First-principles data

Formula & Symmetry & System & Theory & Remark & Result & observed \\
\hline
cubic LiLaSn2O6 & Fm-3m & - & PBE & - & m_e* 0.21 mₑ & - \\
rhombohedral InGa2AlO6 & R3 & +1% (0001) biaxial strain & PBE & - & out-of-plane strain normal to (0001) -0.683 % & - \\
BaSrHf2O6 & Imm2 & - & MS2 & - & m_e* 0.59 mₑ & - \\
tetragonal Bi2FeAlO6 & P4/mmm & - & PET-OMat-S (machine-learned potential) & - & lowest optical phonon frequency at Γ (imaginary shown as negative) -186.7 cm^-1 & - \\
cubic PbSrTi2O6 & Fm-3m & +2% uniaxial strain parallel to [001] & r2SCAN & - & mass density 6.606 g/cm^3; nearest-neighbor distance averaged over all atoms 2.125 Å; smallest first-neighbour distance of strontium 2.763 Å; maximum distance from Sr to its first-shell neighbors 2.798 Å; mean lateral strain ε_lat -0.508 % & - \\
orthorhombic W2MoO9 & Cmmm & - & PET-MAD-S 1.6 (machine-learned potential) & - & K_0 167 GPa & - \\
rhombohedral Au5Ga & R32 & - & PET-OMat-S (machine-learned potential) & - & volume 17.8 Å^3/atom & - \\
trigonal In2Al4PAs5 & P3m1 & [1-100]–[11-20] shear strain: +1.8% & PET-OMat-S (machine-learned potential) & - & ΔE vs. the undeformed cell 0.485 meV per atom; τ_shear 0.409 GPa & - \\
tetragonal Pb2TiSnO6 & P4/mmm & - & PBE & doubtful & m_e* 0.76 mₑ & - \\
cubic LaAlO3 & - & - & r2SCAN & - & enthalpy of formation -3.69 eV per atom & LaAlO3 (perovskite, R-3c): formation enthalpy = -1801.6 kJ/mol (298 K) \\
tetragonal VO2 & I4/m & in the ferromagnetic phase & PBE & - & largest local spin magnetic moment μ_spin 1.040 μ_B & - \\
BiSbO4 & Cmmm & +2.4% uniaxial strain along [010] & PBE & - & static dielectric constant ε_0 30.4 & unstrained BiSbO4 (C2/c): static permittivity = 19.3 (powder, microwave dielectric measurement) \\